Calculated properties

Fe2Co2Ni5Au3 [No. 8]; EAM (force field); atomic volume 12.6 A^3/atom
Ta3FePt [Cmme]; r²SCAN; atomic volume 16.3 A^3/atom
RbLiGeF6 [No. 149]; HSE; calculated direct band gap 8.710 eV; median photon energy of the optical transitions 18.50 eV
ScVCr2O6 [No. 146]; LAK (remark: not the ground state); magnetic moment per atom 0.80 μB/atom
Cs2CuH4 [No. 139]; SevenNet-0 (machine-learned potential) (remark: doubtful: it relaxed to a cell whose proportions differ from the given one's by over 8%); formation energy per atom -0.06 eV atom⁻¹
InMn2Rh3 [No. 123], +1.6% [001] uniaxial strain; GGA-PBEsol; magnetic moment per atom 1.38 μB/atom
alpha-TeO2 [No. 92], +1% (001) biaxial strain; GGA-PBEsol; average electron effective mass 0.83 mₑ
Ni3Pt [No. 194]; DFT-LDA; density of states within about 0.2 eV of the Fermi energy 1.808 states/eV per atom; spin polarization near the Fermi level -68.39 %; maximum atom-resolved spin moment 0.665 μ_B; orbital moment of the most magnetic element 0.009 μ_B
corundum-type V2O3, -1% (11-20) biaxial strain; MACE-MPA-0 (machine-learned potential); atomic volume 10.6 A^3/atom [observed: unstrained V2O3 (R-3c): volume 9.91 Å³/atom (diffraction)]
VTiNbS6 [No. 8], -2.25% [010] uniaxial strain; r²SCAN+D3(BJ); magnetic moment per atom 0.22 μB/atom
AuGaTe2 [No. 140]; GGA-PBEsol; density of states within about 0.2 eV of the Fermi energy 0.579 states/eV per atom
Cs3AlF6 [No. 139]; GGA-PBEsol; median photon energy of the optical transitions 13.26 eV